DFT results

HSE06+D3(BJ) gives InSbS3 (Cmc21) a calculated band gap of 1.02 eV.
SevenNet-0 (machine-learned potential) predicts that Ag6TeSe6 (R-3m) (remark: without LO-TO splitting) has a highest zone-center phonon of 191 cm⁻¹.
r2SCAN+D3(BJ) predicts that V2Pt2S6TeSe (Cm) has a mean distance from the V site to its 6 nearest neighbours of 2.431 Å.
GGA-PBEsol predicts that GaCu2BTe3Se (P1) has a longitudinal speed of sound in a polycrystal of 4.317 km/s, a transverse speed of sound in a polycrystal of 2.351 km/s and an elastic Debye temperature of 276.4 K.
r²SCAN gives BiMgS2I (C2/m) a density of 5.396 g/cm³, a mean distance to the nearest neighbour of 2.640 Å, a lattice constant a of 13.20 Å, a lattice constant b of 4.031 Å, a lattice constant c of 9.831 Å and a β of the conventional cell of 92.97 °.
GGA-PBEsol gives TiMo5Ir2 (P-4m2) a density of states within about 0.2 eV of the Fermi level of 1.013 states/eV per atom, a shear modulus (Hill average) of 119.0 GPa, a Young's modulus (Hill average) of 313.5 GPa, an elastic constant C11 of 524.6 GPa, an elastic constant C12 of 172.7 GPa and an elastic constant C13 of 165.3 GPa.
GGA-PBEsol predicts that FrCsAt2 (P4/mmm) (+1.6% biaxial strain in the (001) plane, other dimensions held) has a calculated band gap of 2.57 eV.
GGA-PBEsol predicts that ordered InP0.5As0.5 (R3m) (remark: without LO-TO splitting) has a highest zone-center phonon of 318 cm⁻¹.
HSE gives cubic Mg2Si (-2% (111) biaxial strain) a calculated smallest direct gap of 2.570 eV. As measured, unstrained Mg2Si (fluorite, Fm-3m) has a smallest direct gap of 2.1 eV (Γ15 to Γ1 transition, from optical spectra).
GGA-PBEsol gives Sr6Te5Se (C2/m) a volume of 35.0 Å³ per atom.
HISS predicts that SnCdPb2Te4 (R3m) (+2% uniaxial strain parallel to [0001]) has a volume of 33.0 Å³ per atom.
r²SCAN predicts that Cd4RbP2As (R-3m) (+1.5% (0001) biaxial strain) (remark: without LO-TO splitting) has a highest zone-center phonon of 276 cm⁻¹.
RPA@r2SCAN predicts that TiSiC2 (R3m) has a formation energy of -0.10 eV per atom.
r²SCAN gives Ni3Ta8C (P422) a density of states within about 0.4 eV of the Fermi level of 0.718 states/eV per atom.
GGA-PBEsol gives Cu4TaNb3O12 (C2) (remark: doubtful) a mean electronic relative permittivity of 6.109 and a long-wavelength refractive index (mean over directions) of 2.471.
DD-r2SCANH predicts that WN2 (Fd-3m) has a calculated smallest direct gap of 1.323 eV.
MACE-MPA-0 (machine-learned potential) predicts that V2CrFe (Fm-3m) (remark: without LO-TO splitting) has a highest zone-center phonon of 280 cm⁻¹.
LAK predicts that HgGeSb2 (R-3m) has a volume of 28.1 Å³ per atom.
DFT-LDA predicts that HgCuAgSiSe4 (I-4) (remark: without LO-TO splitting) has a highest zone-center phonon of 399 cm⁻¹.
BEEF-vdW predicts that Ta4CN3 (P2/m) has a formation energy of -0.89 eV per atom.
GGA-PBEsol predicts that ZnPd2Cu (Fm-3m) (+1.6% biaxial strain in the (110) plane) has a density of states within about 0.2 eV of the Fermi level of 0.179 states/eV per atom, a mean Fermi velocity of 9.314 10⁵ m/s, an energy relative to the unstrained cell of 6.250 meV/atom and a mean in-plane stress, positive in tension of 4.491 GPa.
r²SCAN predicts that TaLaO4 (C2/c) has a volume of 13.8 Å³ per atom. In experiments on TaLaO4 (Cmc21), the volume is 13.72 Å³/atom (diffraction).
GGA-PBEsol predicts that AuLiAt2 (P3m1) has a volume of 35.2 Å³ per atom.
EAM (force field) gives CoW2Mo (Ama2) a shear modulus (Hill average) of 110.1 GPa, a Young's modulus (Hill average) of 290.9 GPa, a highest zone-centre vibration of the computed cell of 345.0 cm⁻¹, an energy of mixing from Mo3Co and W3Co in the Pm-3n structure of -5.208 meV/atom, a Poisson's ratio (Hill average) of 0.322 and a longitudinal speed of sound in a polycrystal of 5.470 km/s.
r²SCAN gives tetragonal InAgS2 a calculated smallest direct gap of 0.819 eV. Measurements on it find a band gap of 1.87 eV (300 K).
r²SCAN predicts that PdCoMn4 (P4/mmm) (remark: doubtful: it relaxed to a cell whose proportions differ from the given one's by over 8%) has a formation energy of -0.12 eV per atom.
GGA-PBEsol gives Sn5S4Se (I4/mmm) a volume of 24.1 Å³ per atom.
GGA-PBEsol gives CuAu I (-2% uniaxial strain parallel to [100]) a calculated band gap of 0.00 eV.
HSE predicts that TiAl2SrO6 (R-3) (keeping the BaAl2TiO6 lattice) has a calculated smallest direct gap of 5.086 eV.
r2SCAN+SOC predicts that RuNb2TiN4 (P-3m1) has a density of states within about 0.2 eV of the Fermi level of 0.636 states/eV per atom.
GGA-PBEsol gives In2PdY3 (P-3m1) a density of states within about 0.2 eV of the Fermi level of 0.807 states/eV per atom, a shear modulus (Hill average) of 18.16 GPa, a Young's modulus (Hill average) of 50.38 GPa, an elastic constant C11 of 105.1 GPa, an elastic constant C12 of 66.85 GPa and an elastic constant C13 of 50.90 GPa.
PET-MAD-S 1.6 (machine-learned potential) gives Y4Te3S4 (C2/m) (+3.6% shear strain between [100] and [010]) an energy relative to the unstrained cell of 2.638 meV/atom and a shear stress of 0.834 GPa.